DFT results

compound	space group	system	measured	functional	mean atomic volume [Å3/atom]
BaYCuTe3	Cmcm	-	volume 30.44 Å³/atom (diffraction)	r²SCAN	31.5
zirconium dodecaboride (ZrB12)	Fm-3m	-	volume 7.81 Å³/atom (140 K, diffraction)	r²SCAN+rVV10	7.8
sodium dihydrogen phosphide (NaPH2)	C2/c	-	-	r²SCAN+rVV10	14.6
PbMg8Cd3S12	P1	-	-	r²SCANh	24.1
ScSeS	P-1	-	-	r²SCAN+rVV10	21.1
Ag2SnTe2S	Cmc21	-	-	r²SCAN	30.2
MnInAlSe4	I-4	-	-	r²SCAN	27.1
AgCdGaTe3	C2221	-	-	r²SCAN	32.1
TlTb4Se3	I4/mmm	-	-	r²SCAN+rVV10	25.2
CsNa6Au2	R-3m	-	-	r²SCAN+rVV10	32.6
Mo3Al2N	P4132	-	-	r²SCAN	13.2
Bi4Te5S	Cm	-	-	r²SCAN+rVV10	33.8
NaIrB	Fmmm	-	-	r²SCAN	14.7
LaMg4Al2	P42/mnm	-	-	r²SCAN	23.6
Ba24Ge7SiO40	I-4m2	-	-	r²SCANh	17.1
Sr3SbAs2	P-62m	-	-	r²SCAN+rVV10	32.8
Zr7Pt3	P63mc	-	-	r²SCAN	21.6
NbTeSe	R3m	-	-	r²SCAN	26.0
Na2Sn2Se3	C2/c	-	-	r²SCAN+rVV10	27.5
NiIrSb6	C2/m	-	-	r²SCAN+rVV10	24.6
CaTb2Se4	P2/m	-	-	r²SCAN+rVV10	28.1
Ca3Ga2Si3O12 garnet	-	-	volume 10.85 Å³/atom (diffraction)	HSE	10.8
ordered Hf0.25Ti0.75N	Cmmm	-	-	GGA-PBEsol	9.9
Ni2BiTe	P-6m2	-	-	r²SCAN+rVV10	18.5
HgZn2S3	Cc	-	-	r²SCAN+rVV10	21.2
ordered Hf0.0625Ti0.9375N	Im-3m	-	-	r²SCAN	9.6
Sc24Ge7N16S	P-6m2	no spin	-	r²SCAN	13.9
chalcopyrite silver aluminium telluride	-	-	volume 29.31 Å³/atom (diffraction)	r²SCAN	30.7
LuGa(BO3)2	R-3	-	-	r²SCAN	9.8
Sc15In16GaO48	R3	-	-	r²SCANh	12.1
BaPd2Ga	Pnma	-	-	r²SCAN+rVV10	21.3
zinc oxysulfate (Zn3O(SO4)2)	Cmcm	-	Zn3O(SO4)2 (P21/m): volume 12.29 Å³/atom (diffraction)	HSE	12.6